Simulation summary

crystal  symmetry  case  method  remark  volume [Å³/atom]  observed
WCo2Al  P4/mmm  -  DFT (PBEsol)  -  11.9  -
graphite (C)  P63/mmc  -  rev-vdW-DF2  -  8.7  volume 8.82 Å³/atom (diffraction)
PtS  P42/mmc  at 8 GPa  DFT (PBEsol)  -  17.3  PtS (P42/mmc) at ambient pressure: volume 18.36 Å³/atom (diffraction)
B1 NbC  -  under biaxial strain of -0.8% in the (001) plane  DFT (PBEsol)  -  10.9  unstrained NbC (Fm-3m): volume 11.16 Å³/atom (diffraction)
Cu2Al3  P-3m1  under biaxial strain of +2% in the (0001) plane  rVV10  -  15.7  -
VAs  P6_3/mmc  -  DFT (PBE)  -  15.3  -
ZnGeO3  R-3c  -  DFT (PBEsol)  -  11.0  -
LaRh2Si2  I4/mmm  -  DFT (r2SCAN)  -  17.6  -
antifluorite Rb2Se  Fm-3m  -2.25% biaxial strain in the (001) plane  DFT (r2SCAN)  -  42.3  unstrained Rb2Se (Fm-3m): volume 42.97 Å³/atom (diffraction)
PbTiS3  P4mm  -  LAK  -  25.7  -
Al  -  under biaxial strain of -0.5% in the (110) plane  PBE+D3(BJ)  doubtful: the k-mesh, or the interpolation on it, may be too coarse  15.7  unstrained Al (Fm-3m): volume 16.60 Å³/atom (diffraction)
FeAs2  Pnnm  -  PET-OMAD-S+D3(BJ) (machine-learned potential)  -  14.3  volume 15.23 Å³/atom (diffraction)